As measured, unstrained ScAuSn (F-43m) has a volume of 22.04 Å³/atom (diffraction). DFT (PBEsol) predicts that half-Heusler ScAuSn (uniaxial [001] strain of -3%) has an atomic volume of 21.8 Å³/atom.
GAM predicts that lead aluminum tantalum oxide (Pb2AlTaO6) (Fm-3m) (pressure: 1.5 GPa) has an atomic volume of 12.5 Å³/atom.
revTPSS predicts that ordered RuGa0.5Al0.5 (P4/mmm) has an atomic volume of 13.3 Å³/atom.
AM05 predicts that tin zirconium iodide (SnZrI6) (R-3) has an atomic volume of 40.9 Å³/atom.
DFT (r2SCAN) predicts that Zn5Cu4 intermetallic (I4/mmm) (pressure: 4 GPa) has an atomic volume of 12.3 Å³/atom.
DFT (LDA) predicts that Mo2CrS2Se4 (P3m1) (remark: not the ground state; doubtful) has an atomic volume of 18.7 Å³/atom.
MACE-MPA-0 (machine-learned potential) predicts that ordered MnAl0.5In0.5 (P4/mmm) (remark: doubtful: it relaxed to a cell whose proportions differ from the given one's by over 8%) has an atomic volume of 15.4 Å³/atom.
When K3Bi (P63/mmc) is measured, the volume is 45.17 Å³/atom (diffraction). DFT (PBEsol) gives hexagonal K3Bi (P63/mmc) an atomic volume of 44.1 Å³/atom.
DFT (r2SCAN) predicts that yttrium silver gold sulfide (Y2AgAuS4) (Pm) has an atomic volume of 23.5 Å³/atom.
DFT (LDA) predicts that Sc2SbTe (P-6m2) has an atomic volume of 24.3 Å³/atom.
vdW-DF-cx gives RhLiCu4 (F-43m) an atomic volume of 12.5 Å³/atom.
In the lab, ZrZn2 (Fd-3m) shows a volume of 16.86 Å³/atom (diffraction). SCAN+rVV10 gives ZrZn2 intermetallic (P-62m) an atomic volume of 16.5 Å³/atom.
Experimentally, unstrained NbSiAs (P4/nmm) has a volume of 16.04 Å³/atom (diffraction). MACE-MPA-0 (machine-learned potential) predicts that NbSiAs (P4/nmm) ((110) biaxial strain, ε = -2%) has an atomic volume of 16.0 Å³/atom.
DFT (PBEsol) predicts that indium lead antimonide (InPbSb) (P63mc) has an atomic volume of 30.5 Å³/atom.
rev-vdW-DF2 gives WMo2STe3Se2 (Cm) ((001) biaxial strain, ε = +3%) an atomic volume of 24.8 Å³/atom.
vdW-DF-cx predicts that ZrIrPtZn intermetallic (I-4m2) has an atomic volume of 15.7 Å³/atom.
DFT (LDA) gives RhPt2Zn intermetallic (Cmmm) an atomic volume of 13.8 Å³/atom.
DFT (r2SCAN) predicts that Ag2CdGeTe2Se2 (C2) has an atomic volume of 29.2 Å³/atom.
Experimentally, unstrained NiWO4 (P2/c) has a volume of 10.65 Å³/atom (diffraction). DFT (r2SCAN) gives wolframite-type NiWO4 ((010) biaxial strain, ε = -0.75%) (remark: not the ground state) an atomic volume of 10.5 Å³/atom.
DFT (r2SCAN) predicts that MgAg2SiSe2S2 (Pc) has an atomic volume of 23.2 Å³/atom.
PET-OMat-S (machine-learned potential) gives TeS2 (Fdd2) an atomic volume of 28.6 Å³/atom.
EAM (force field) gives MoNi5 intermetallic (Cmmm) an atomic volume of 11.5 Å³/atom.
DFT (r2SCAN) predicts that SrYCuS3 (Cmcm) has an atomic volume of 21.8 Å³/atom.
hybrid DFT (HSE06) predicts that nickel lanthanum oxide (NiLa3O) (Pm-3m) has an atomic volume of 24.3 Å³/atom.